Crystal & Symmetry & Case & Method & Remark & Result & measured \\
\hline
InSc2BN4 & Cm & +1.5% biaxial strain in the (010) plane & r2SCAN & - & calculated VBM–CBM gap 1.13 eV & - \\
Ga5AlP4As2 & Cm, no. 8 & - & GFN1-xTB (tight binding) & - & θD from the mean sound velocity 337.2 K & - \\
half-Heusler HfPtGe & F-43m, no. 216 & - & HSEsol & - & calculated VBM–CBM gap 1.48 eV & - \\
RbO & Immm, no. 71 & - & optB86b-vdW & - & electron band mass 0.68 mₑ & - \\
LiCdPdSn & F-43m, no. 216 & - & PBEsol & - & V/N 17.2 Å3/atom & - \\
NiCuAl2 & P4/mmm, no. 123 & (110) in-plane biaxial strain of -3% & r2SCAN & - & average DOS within approximately ±0.2 eV of the Fermi level 0.223 states/eV per atom; mean Fermi speed 9.422 10⁵ m/s & - \\
Ir3Ag2Cu & P3m1, no. 156 & - & PBE & - & V/N 15.2 Å3/atom & - \\
Tl6SiGeF14 & Cmmm, no. 65 & +2.4% biaxial (100) strain at constant perpendicular cell length & PBEsol & doubtful & hole effective mass (harmonic mean over directions) 1.213 mₑ & - \\
Sc2InGaO6 & P-6m2, no. 187 & at p = 3 GPa & PBEsol & - & unit-cell edge length a 3.387 angstrom; lattice constant c 11.78 angstrom; D_calc 5.258 g cm⁻³; average nearest-neighbor distance 2.017 angstrom; smallest first-neighbour distance of oxygen 1.900 angstrom; longest O bond length in the first coordination shell 2.170 angstrom & - \\
diamond-cubic Ge & Fd-3m & - & PBE & - & V/N 24.1 Å3/atom & volume = 22.64 Å³/atom (298 K, diffraction) \\
MnPd2Bi & Pmma, no. 51 & - & PBE & - & unit-cell edge length a 9.377 angstrom; b-axis lattice constant 5.999 angstrom; lattice constant c 5.127 angstrom & - \\
PdSb2 & C2/c & - & PBEsol & - & smallest first-neighbour distance of palladium 2.592 angstrom; longest Pd bond length in the first coordination shell 2.594 angstrom & - \\
orthorhombic GeS & Pnma, no. 62 & +3% biaxial (100) strain at constant perpendicular cell length & rSCAN & doubtful & hole effective mass (harmonic mean over directions) 0.552 mₑ & unstrained GeS (orthorhombic layered, Pnma): hole mass = 1.59 m_e (along b, 77 K, ARPES) \\
LuAl3O6 & R3, no. 146 & - & r2SCAN & - & calculated min. direct gap 5.967 eV & - \\
Ga5Sc3N8 & P3m1, no. 156 & - & PBE & without LO-TO splitting & highest-frequency Γ mode without LO–TO splitting 686 cm^-1 & - \\
RuMn3O8 & Pm, no. 6 & - & PBEsol & not the ground state; doubtful: it includes the strain energy of another functional's geometry & formation energy per atom -1.54 eV/atom & - \\
NbPO5 & C2/c, no. 15 & - & PBEsol & - & electron band mass 0.85 mₑ & - \\
K6O2BrI & P4/mmm, no. 123 & - & PBE & - & bulk modulus B 19 GPa & - \\
BaSrHfTiO6 & Pmmm, no. 47 & uniaxial [001] strain of -3%, laterally clamped & PBE+U & - & calculated VBM–CBM gap 2.59 eV & - \\
WZrTi2Si8 & Amm2, no. 38 & - & PBEsol & - & average DOS within approximately ±0.4 eV of the Fermi level 0.403 states/eV per atom & - \\
VFeC & P3m1, no. 156 & [0001] axis strained uniaxially by -0.8% & PBEsol & - & mean Fermi speed 2.258 10⁵ m/s; largest local magnetic moment (spin contribution) 0.862 μ_B; strain energy Es 0.676 meV/atom; σ (uniaxial, tension positive) -2.313 GPa & - \\
Ge3Si13 & Cm, no. 8 & - & PBE & - & smallest first-neighbour distance of silicon 2.363 angstrom; longest Si bond length in the first coordination shell 2.426 angstrom & - \\
Ca2NF & P-3m1, no. 164 & - & PET-MAD-S 1.6 (machine-learned potential) & - & C44 12.09 GPa; polycrystalline Poisson's ratio ν (Hill average) 0.320; polycrystalline longitudinal sound velocity 6.072 km/s; polycrystalline shear wave velocity 3.123 km/s; θD from the mean sound velocity 417.0 K & - \\
3R-CuRhO2 & - & (0001) in-plane biaxial strain of +2.4% & PBEsol & - & calculated VBM–CBM gap 0.54 eV & unstrained CuRhO2 (3-layer polytype, R-3m): band gap = 1.9 eV (powder, absorption edge in diffuse reflectance) \\
Cs3Rb & Fm-3m, no. 225 & - & PBE & - & average DOS within approximately ±0.2 eV of the Fermi level 1.085 states/eV per atom; mean Fermi speed 4.520 10⁵ m/s & - \\
ScInAlN3 & P-3m1, no. 164 & - & PET-OMAD-S (machine-learned potential) & without LO-TO splitting & highest-frequency Γ mode without LO–TO splitting 683 cm^-1 & - \\
Mg2ZnO3 & P-3m1 & -1.2% biaxial strain in the (0001) plane & PBE & - & V/N 9.7 Å3/atom & - \\
AlCu & Pm-3m, no. 221 & in the TiCu lattice & PET-OMAD-S (machine-learned potential) & without LO-TO splitting & highest-frequency Γ mode without LO–TO splitting 206 cm^-1 & - \\
In2PSb & R3m & - & PBEsol & doubtful & average DOS within approximately ±0.2 eV of the Fermi level 0.045 states/eV per atom & - \\
B1 NaI & - & - & PBE & - & average electronic part of the relative permittivity 3.329; static refractive index n(0) averaged over directions 1.825; optical birefringence (extraordinary minus ordinary) 0.000 & electronic permittivity = 3 (rock-salt), refractive index = 1.775 (NaCl type, at 589 nm, 291 K) \\
Sn2TiSiO8 & I-4m2, no. 119 & - & HSE06 & - & calculated min. direct gap 3.973 eV & - \\
NaLiFe2F6 & Amm2, no. 38 & [100] axis strained uniaxially by +0.5% & PBEsol & - & net magnetic moment μ 0.80 μ_B/atom & - \\